hybrid DFT (HSE06) gives Y3NbO7 in C2221 a calculated VBM–CBM gap of 4.52 eV. GW (G0W0 from r²SCAN) gives Ga7AlAs8 in F-43m (start: r²SCAN) a calculated VBM–CBM gap of 1.55 eV. DFT (r2SCAN) predicts that Ni40B16P in P1 (no spin) has a calculated VBM–CBM gap of 0.00 eV. DFT (r2SCAN) predicts that CuIn7Nb8F48 in R-3, no. 148 has a calculated VBM–CBM gap of 1.09 eV. hybrid DFT (HSE06) gives Rb2CuVS4 in Fddd, no. 70 a calculated VBM–CBM gap of 2.32 eV. hybrid DFT (HSE06) gives Li2Si3O7 in Pbcm a calculated VBM–CBM gap of 7.19 eV. G0W0 with spin-orbit coupling predicts that BaS3 in P-421m has a calculated VBM–CBM gap of 3.02 eV. Measurements on BaS3 (P-421m) find a band gap of 2.51 eV (nanostructure, diffuse reflectance). DFT (r2SCAN) gives Mn2Si in I4/mmm, no. 139 a calculated VBM–CBM gap of 0.00 eV. hybrid DFT (HSE06) predicts that Hg4CdS5 in P3m1, no. 156 has a calculated VBM–CBM gap of 0.66 eV. hybrid DFT (HSE06) gives Rb24Pb7RuF48 in P-1, no. 2 a calculated VBM–CBM gap of 1.38 eV. GW (G0W0 from r²SCAN) predicts that MgAl2SiN4 in Pmn2_1, no. 31 has a calculated VBM–CBM gap of 6.40 eV. r²SCAN+rVV10 predicts that C2O2N2Br2 in P2_1/c, no. 14 has a calculated VBM–CBM gap of 2.42 eV.